First-principles data

formula & space group & case & method & remark & result & measured \\
\hline
SiGe5Sb8 & Pm & - & SCAN & - & density of electronic states g(E) within roughly 0.4 eV on either side of the Fermi level 0.271 states/eV per atom & - \\
GeSi3 & #156 & under uniaxial strain of -1.6% in the [0001] direction & PBEsol & without LO-TO splitting & highest optical phonon frequency at Γ 493 cm^-1 & Si0.75Ge0.25 (diamond-type random alloy, Fd-3m): highest zone-centre phonon = 502 cm⁻¹ (film, 300 K, Raman scattering) \\
AlBNP & #156 & +2% (0001) biaxial strain & PBE & - & (0001) out-of-plane strain -0.567 % & - \\
cubic perovskite IrBaO3 & - & - & CHGNet 0.3.0 (machine-learned potential) & - & bulk modulus K 170 GPa & - \\
NbSiC2 & #186 & under 6 GPa pressure & PBE & - & lattice constant a 3.174 Å; length of lattice vector c 11.05 Å; theoretical density 4.997 g/cm^3; mean nearest-neighbor separation 1.947 Å; mean bond length between the Nb site and its 4 nearest neighbours 2.071 Å & - \\
Ge2Si & P3m1 & +1.5% uniaxial strain along [11-20] & Tersoff (force field) & - & E_strain 2.189 meV atom⁻¹; σ_uniaxial (tensile > 0) 2.157 GPa & - \\
Ta2AlLaS8 & #8 & under biaxial strain of -3% in the (001) plane, other dimensions fixed & PET-OMat-S (machine-learned potential) & - & E_strain 19.38 meV atom⁻¹; average of the two in-plane principal stresses (tension taken as positive) -4.497 GPa & - \\
SnPdMgLi & #216 & - & vdW-DF-cx & - & lowest optical phonon frequency at Γ (imaginary shown as negative) 125.3 cm^-1 & - \\
AlGa2InO6 & #146 & - & PBE & doubtful: it includes the strain energy of another functional's geometry & formation energy -1.95 eV per atom & - \\
LaYAl2O6 & I-42m & - & revTPSS & doubtful & hole conductivity effective mass (directional harmonic mean) 1.104 m_e & - \\
TaZrLi & #194 & - & PBE & - & density of electronic states g(E) within roughly 0.2 eV on either side of the Fermi level 1.455 states/eV per atom & - \\
scheelite-type ReAgO4 & - & - & r²SCAN & - & V/N 13.9 Å3/atom & volume = 14.18 Å³/atom (297 K, diffraction) \\
Ni3Ta & #225 & - & PBEsol & without LO-TO splitting & highest optical phonon frequency at Γ 243 cm^-1 & - \\
HfCo4Al8 & I4/mmm & - & MACE-MPA-0 (machine-learned potential) & - & bulk modulus K 140 GPa & - \\
NiPdCoFe3 & #8 & under uniaxial strain of +2.4% in the [001] direction & PBEsol & - & lattice constant a 8.024 Å; lattice parameter b 3.529 Å; length of lattice vector c 5.208 Å; theoretical density 9.254 g/cm^3; mean nearest-neighbor separation 2.495 Å; shortest center-to-vertex distance in the Ni coordination polyhedron 2.481 Å & - \\
Mo3HfN4 & #164 & -1.5% (0001) biaxial strain & PBE & - & density of electronic states g(E) within roughly 0.2 eV on either side of the Fermi level 0.364 states/eV per atom; E_strain 9.351 meV atom⁻¹; average of the two in-plane principal stresses (tension taken as positive) -9.556 GPa & - \\